With HSE06, we obtain for C4H2CsN3O4 in P2_1/c, #14 a calculated minimum direct band gap of 5.00 eV and a calculated energy gap including spin-orbit interaction of 4.96 eV. With HSE06, we obtain for potassium lanthanum sulfide in P6_3/mmc, #194 a calculated minimum direct band gap of 3.72 eV and a calculated energy gap including spin-orbit interaction of 3.44 eV. In the lab, KLaS2 (R-3m) shows a band gap of 3.82 eV (doped, band edge in photoluminescence excitation). Calculations on AcBeAlO4 in I-4, #82 with HSE06 yield a calculated minimum direct band gap of 5.71 eV, a calculated energy gap including spin-orbit interaction of 5.54 eV and a calculated lowest direct energy gap with spin–orbit effects of 5.54 eV. With HSE06, we obtain for Na2NpSnO6 in P21/c a calculated minimum direct band gap of 3.49 eV. Calculations on MnSb2H4F16 in P-1, #2 with HSE06 yield a calculated minimum direct band gap of 4.76 eV and a calculated energy gap including spin-orbit interaction of 4.72 eV. Calculations on Rb2KLaCl6 in P2_1/c, #14 with HSE06 yield a calculated minimum direct band gap of 6.88 eV and a calculated energy gap including spin-orbit interaction of 6.80 eV. With HSE06, we obtain for SnAs2Se4 in Cmcm, #63 a calculated minimum direct band gap of 0.52 eV, a calculated energy gap including spin-orbit interaction of 0.23 eV and a calculated lowest direct energy gap with spin–orbit effects of 0.48 eV. Calculations on CaSbO3 in R3, #146 with HSE06 yield a calculated minimum direct band gap of 3.55 eV, a calculated energy gap including spin-orbit interaction of 3.42 eV and a calculated lowest direct energy gap with spin–orbit effects of 3.51 eV. Calculations on β-calcium formate with HSE06 yield a calculated minimum direct band gap of 6.59 eV and a calculated energy gap including spin-orbit interaction of 6.49 eV. With HSE06, we obtain for bismuth diselenide in C2/m, #12 a calculated minimum direct band gap of 1.01 eV, a calculated energy gap including spin-orbit interaction of 0.71 eV and a calculated lowest direct energy gap with spin–orbit effects of 0.95 eV. Calculations on FrAlSe2 in C2/c with HSE06 yield a calculated minimum direct band gap of 3.63 eV, a calculated energy gap including spin-orbit interaction of 3.60 eV and a calculated lowest direct energy gap with spin–orbit effects of 3.62 eV. With HSE06, we obtain for Sr2OsO6 in P21/c a calculated minimum direct band gap of 2.41 eV, a calculated energy gap including spin-orbit interaction of 2.29 eV and a calculated lowest direct energy gap with spin–orbit effects of 2.32 eV.